Simulation summary

With vdW-DF-cx, we obtain for tetragonal Cr5B3 [I4/mcm] a volume of 9 Å3/atom. Experiment gives Cr5B3 (I4/mcm) a volume of 9.18 Å³/atom (diffraction).
With r²SCAN-L, we obtain for cubic neodymium hexaboride [Pm-3m] a volume of 10 Å3/atom. In the lab, it shows a volume of 10.05 Å³/atom (diffraction).
With DFT-r2SCAN, we obtain for tetragonal copper zinc tin selenide [I-42m] a volume of 23 Å3/atom. In experiments on Cu2ZnSnSe4 (I-42m), the volume is 22.93 Å³/atom (diffraction).
Calculations on C40 niobium disilicide with DFT-HSE06 yield a volume of 14 Å3/atom. Experimentally, it has a volume of 14.60 Å³/atom (diffraction).
Calculations on Ag5SbS4 [Cmc21] with optB86b-vdW yield a volume of 21 Å3/atom. Experiment gives it a volume of 20.80 Å³/atom (diffraction).
With r²SCANh, we obtain for Al2Mo3O12 [P21/c] a volume of 15 Å3/atom.
With BEEF-vdW, we obtain for B1 cerium(III) nitride a volume of 17 Å3/atom. Measurements on it find a volume of 15.73 Å³/atom (diffraction).
Calculations on dreyerite (bismuth vanadium tetraoxide) with RPBE yield a volume of 15 Å3/atom. In experiments on it, the volume is 14.63 Å³/atom (diffraction).
With DFT-PBEsol, we obtain for SrO2 [I4/mmm] a volume of 14 Å3/atom. Measurements on it find a volume of 13.76 Å³/atom (diffraction).
With rVV10, we obtain for Ba6BiB3S12 [P21/c] a volume of 26 Å3/atom. Experimentally, it has a volume of 25.68 Å³/atom (293 K, diffraction).
Calculations on celestite (strontium sulphate) with PET-OMATPES (a learned potential that was trained on r²SCAN), at its own relaxed structure and not DFT's yield a volume of 13 Å3/atom. When it is measured, the volume is 12.79 Å³/atom (diffraction).
With DFT-PBEsol, we obtain for Fe3Al [Fm-3m] a volume of 11 Å3/atom.
Calculations on orthorhombic GaCd2AgS4 [Pmn21] with B3LYP yield a volume of 25 Å3/atom. In the lab, it shows a volume of 23.30 Å³/atom (293 K, diffraction).
With PBE+U, we obtain for cubic nickel disulphide a volume of 17 Å3/atom. Experiment gives it a volume of 15.24 Å³/atom (135 K, diffraction).
Calculations on monoclinic niobium triselenide [P21/m] with AM05 yield a volume of 23 Å3/atom. When it is measured, the volume is 21.39 Å³/atom (diffraction).
Calculations on zinc-blende CdTe [F-43m] with LAK yield a volume of 37 Å3/atom. When it is measured, the volume is 34.01 Å³/atom (diffraction).